Computed values

CsGdTe2 [P63/mmc]; r²SCAN; magnetic moment 1.8 μB/atom
tetragonal magnesium manganese selenide (MgMnSe2) [P-4m2, #115], under 3 GPa pressure; r²SCAN; largest atomic spin magnetic moment 4.286 Bohr magnetons
Mg6TeSe5 [C2/m]; PET-OMat-S (machine-learned potential); frequency of the lowest Γ-point optical mode (negative values denote imaginary frequencies) 63.71 cm⁻¹
triclinic C4H12F4O2Se2Sn2 [P-1, #2], under 1.5 GPa pressure; r²SCAN+D3(BJ); frequency of the lowest Γ-point optical mode (negative values denote imaginary frequencies) 56.84 cm⁻¹
trigonal hafnium zirconium tin telluride (HfZrSnTe6) [P3m1, #156]; r²SCAN+rVV10; calculated density 6.704 g/cm^3; mean nearest-neighbor separation 2.913 angstrom; a-axis length 4.028 angstrom; unit-cell edge length c 20.34 angstrom; average nearest-neighbor distance at the 6-coordinate Sn site 2.929 angstrom
orthorhombic Zn6Se4TeS [C222, #21]; HSE06; computed minimum vertical band gap 2.335 eV
WC-type ZrTe, uniaxial ε_[1-100] = +3%, ε⊥ = 0; r²SCAN; computed band gap 0.0 eV
monoclinic yttrium carbide (YC2) [C2/m, #12]; PET-OMat-S (machine-learned potential); formation energy -0.3 eV/atom [measured: YC2 (I4/mmm): formation enthalpy -26 kcal/mol, or -0.376 eV/atom (298.15 K)]
rhombohedral La4AsTe3 [R-3m, #166]; PET-OMat-S (machine-learned potential); shear modulus (VRH average) 25.76 GPa; Hill Young's modulus EH 66.90 GPa; C11 88.34 GPa; C12 30.54 GPa; C13 46.63 GPa; C33 74.30 GPa
MgCdZn2O4 [P3m1]; r²SCAN; effective mass of electrons 0.22 mₑ
CrPd5Te [P4/mmm], at 4 GPa; HSE06; magnetic moment 0.0 μB/atom
orthorhombic cesium palladium selenide (Cs2PdSe2) [Immm, #71]; LAK; computed minimum vertical band gap 1.673 eV
InGa2Al3N6 [P3m1], -0.75% biaxial strain in the (0001) plane; PBEsol (remark: doubtful); εs 10
orthorhombic intermetallic LuMoFe [Imma, #74]; PBEsol+DMFT; maximum PM-phase persistent d-shell moment 0.739 Bohr magnetons; largest unscreened (instantaneous) d-shell local moment 1.966 Bohr magnetons; quasiparticle mass renormalisation 1.715
tetragonal YSr2O3F [P4/nmm, #129]; r²SCAN; reciprocal of the direction-averaged inverse hole effective mass 1.163 mₑ
triclinic C17H15NO4 [P1, #1]; rVV10 (remark: doubtful: the cell isn't fully relaxed); reciprocal of the direction-averaged inverse hole effective mass 4.790 mₑ
cubic Ne [Fm-3m, #225], under 4 GPa pressure; PBEsol0; computed band gap 16.2 eV [measured: Ne (solid) at ambient pressure: band gap 21.7 eV (direct)]
hexagonal zinc gold antimonide (ZnAuSb) [P63mc, #186], (0001) in-plane biaxial strain of -1.5%; PET-OMat-S (machine-learned potential); ΔE vs. the undeformed cell 4.882 meV per atom; mean in-plane stress (negative in compression) -2.149 GPa
trigonal niobium titanium molybdenum sulfide (NbTiMoS6) [P3m1, #156], (0001) in-plane biaxial strain of +1%; rVV10; computed band gap 0.0 eV
rhombohedral sodium uranium oxide (NaUO4) [R-3m, #166]; r²SCAN; frequency of the lowest Γ-point optical mode (negative values denote imaginary frequencies) 123.5 cm⁻¹
trigonal magnesium cadmium zinc sulfide (Mg2CdZnS4) [P3m1, #156], (0001) in-plane biaxial strain of +1.2%; TASK; computed minimum vertical band gap 3.580 eV
TiPdGe [Pnma], at 5 GPa; r²SCAN; V/N 15 Å³/atom [measured: TiPdGe (P-62m) at ambient pressure: volume 15.52 Å³/atom (293 K, diffraction)]
cubic strontium nickel oxide (Sr3NiO) [Pm-3m, #221]; r²SCAN; bulk elastic modulus 45 GPa
Hf3TiP4 [P-6m2]; BEEF-vdW; computed band gap 0.0 eV